First-principles data

WTiMoS₆ (tungsten titanium molybdenum sulfide) (space group P3m1, No. 156)
functional: r2SCAN+rVV10
average volume per atom: 18.4 A^3/atom

Mn2GeBr6 (space group P-31m)
functional: LDA
net magnetic moment μ: 1.11 μ_B/atom

β-molybdenum monoboride (space group Cmcm, No. 63), +1.6% [010] uniaxial strain
functional: PBEsol
remark: doubtful: the k-mesh, or the interpolation on it, may be too coarse
N(E) within ~0.2 eV of EF: 0.471 states/eV per atom
mean Fermi velocity ⟨vF⟩: 5.691 10⁵ m/s

BaSc₂HfO₆ (barium scandium hafnium oxide) (space group P4/mmm, No. 123)
functional: MACE-MPA-0 (machine-learned potential)
ΔHf: -3.01 eV/atom

FeMnPtPd₂Ni₃ (space group Pm, No. 6), P = 1.5 GPa
functional: PBEsol
net magnetic moment μ: 1.17 μ_B/atom

NbFe2Al (space group P4/mmm)
functional: r²SCAN
mass per unit volume: 7.487 g/cm³
avg. NN distance rNN: 2.553 Å
a-axis lattice constant: 2.977 Å
cell parameter along the c axis: 5.797 Å
mean distance between the niobium site and the 8 closest atoms: 2.561 Å

Ba-In compound BaIn₂ (space group Imma, No. 74)
functional: WC
calculated Eg: 0.00 eV

CS14 (space group R-3m), at 4 GPa
functional: GW (G0W0@PBE)
calculated direct band gap: 3.695 eV

Mn₃CdO₄ (manganese cadmium oxide) (space group R3̄m, No. 166)
functional: r²SCAN
average volume per atom: 11.4 A^3/atom

Mn₂B (dimanganese boride) (space group I4/mcm, No. 140), ε = +3% along [100], all other strain components zero
functional: SCAN
N(E) within ~0.2 eV of EF: 0.795 states/eV per atom

fluorite-type PtSn₂, +6.75% shear deformation between [110] and [001]
functional: r²SCAN
calculated Eg: 0.00 eV

Cs₂TeCl₄I₂ (space group I4/m, No. 87)
functional: sX-LDA
average volume per atom: 33.6 A^3/atom

CaAl2As2 (space group R-3m)
functional: SCAN
average electron effective mass: 0.34 m_e

TaNbC₂ (tantalum niobium carbide) (space group Cm, No. 8)
functional: PET-OMAD-S (machine-learned potential)
ΔHf: -0.66 eV/atom

Ta-Co-Cu compound TaCo₄Cu (space group F4̄3m, No. 216)
functional: EAM (force field)
incompressibility: 169 GPa

Cd-Dy compound Cd₃Dy (space group I4/mmm, No. 139), +2.4% [110] uniaxial strain
functional: v2-sregTM
remark: doubtful: the cells may differ in a second way, such as a distortion that only some of them made, so their differences needn't come from the stated change
largest local magnetic moment (spin contribution): 4.500 Bohr magnetons

Cs₂TiI₃Cl₃ (space group Fmm2, No. 42)
functional: r²SCAN
average volume per atom: 38.4 A^3/atom

MgAs2 (space group Cmce)
functional: LAK
average electron effective mass: 0.11 m_e

CdHg3S4 (space group P-43m), on the lattice of MgHg3S4
functional: HSE06
incompressibility: 68 GPa

TiTa15 (space group Pm-3m)
functional: MS-B86bl
calculated Eg: 0.00 eV

YBO₂Se (space group Cmc2₁, No. 36)
functional: SCAN
calculated direct band gap: 3.263 eV

Np-Al-Ga compound NpAlGa (space group P6/mmm, No. 191), ε_biax = +1.2% in the (0001) plane
functional: PET-OMat-S (machine-learned potential)
strain energy Es: 2.481 meV/atom
mean in-plane stress σ∥ (positive = tensile): 1.747 GPa

Cu-In-Sn compound CuInSn₆ (space group R3̄, No. 148)
functional: LDA
average volume per atom: 24.8 A^3/atom

NiTa₂O₆ (nickel tantalate) (space group Cmmm, No. 65)
functional: PBEsol
remark: not the ground state
average volume per atom: 11.2 A^3/atom
expt.: NiTa2O6 (P42/mnm): volume 11.33 Å³/atom (diffraction)

Hf₄InC₃ (hafnium indium carbide) (space group P6₃/mmc, No. 194)
functional: r²SCAN
ΔHf: -1.04 eV/atom

CdSnSTe (space group R3m, No. 160)
functional: r2SCAN0
calculated Eg: 1.13 eV

NiRh2S4 (space group Fd-3m)
functional: PBEsol+DMFT
highest long-lived on-site d-electron moment in the paramagnetic (PM) phase: 0.176 Bohr magnetons
maximum instantaneous local moment of a d shell: 1.204 Bohr magnetons
quasiparticle mass enhancement: 1.268

Sc-Fe-Ga compound ScFe₂Ga₄ (space group I4/mmm, No. 139)
functional: PBEsol
incompressibility: 126 GPa

Ti-Ta-Mn compound TiTaMn₄ (space group P3̄m1, No. 164)
functional: PBEsol
N(E) within ~0.4 eV of EF: 1.368 states/eV per atom
degree of spin polarisation around EF: 0.81 %
largest local magnetic moment (spin contribution): 0.354 Bohr magnetons

LaLuTa₂N₄O₂ (space group Fmm2, No. 42)
functional: PBEsol
average volume per atom: 12.4 A^3/atom

Sn₃CGe₂ (space group P4̄m2, No. 115), -0.75% [001] uniaxial strain
functional: PET-OMAD-S (machine-learned potential)
average volume per atom: 23.7 A^3/atom

C₂₈H₂₄N₂O₄S₄ (space group P1̄, No. 2), P = 1 GPa
functional: HSE06+D3(BJ)
remark: doubtful: the cell isn't fully relaxed
average volume per atom: 9.5 A^3/atom
expt.: C28H24N2O4S4 (P-1) at ambient pressure: volume 10.78 Å³/atom (296 K, diffraction)